At the PBEsol level, VNbO4 (space group P-4m2) (on the lattice of AlNbO4) shows a net moment of 0.33 μB per atom.

At the mBJ level, cubic Sr2NiWO6 (space group Fm-3m) shows a net moment of 0.20 μB per atom.

According to PBE, MnFeCo3Ni3 (space group No. 115) (+1% biaxial strain in the (001) plane) has a lattice constant a of 3.596 Å, a lattice constant c of 6.953 Å, a density of 8.563 g/cm³, a mean distance to the nearest neighbour of 2.492 Å, a shortest distance from Ni to its first shell of neighbours of 2.483 Å and a longest distance from Ni to its first shell of neighbours of 2.543 Å.

At the GFN1-xTB (tight binding) level, W6CdSnSe6 (space group No. 174) shows a volume of 19.0 Å³ per atom.

At the r²SCAN level, Sn3Ge4Si3 (space group Cm) (+1% biaxial strain in the (11-20) plane) shows a volume of 25.8 Å³ per atom.

According to GW (G₀W₀@PBEsol), Na3As-type Li3P (+2% biaxial strain in the (0001) plane) has a computed band gap of 1.56 eV.

At the PBEsol level, Pb2GaBiO6 (space group No. 123) (on the lattice of Pb2GaVO6) (remark: doubtful: the gap is so narrow that the bands may be crossed or inverted) shows a computed smallest direct gap of 0.109 eV.

At the PBE+SOC level, MgS (space group No. 225) (on the lattice of MgSe) shows a bulk modulus of 36 GPa. Measurements on MgS (Fm-3m) find a bulk modulus of 78.9 GPa (powder, high-pressure equation of state).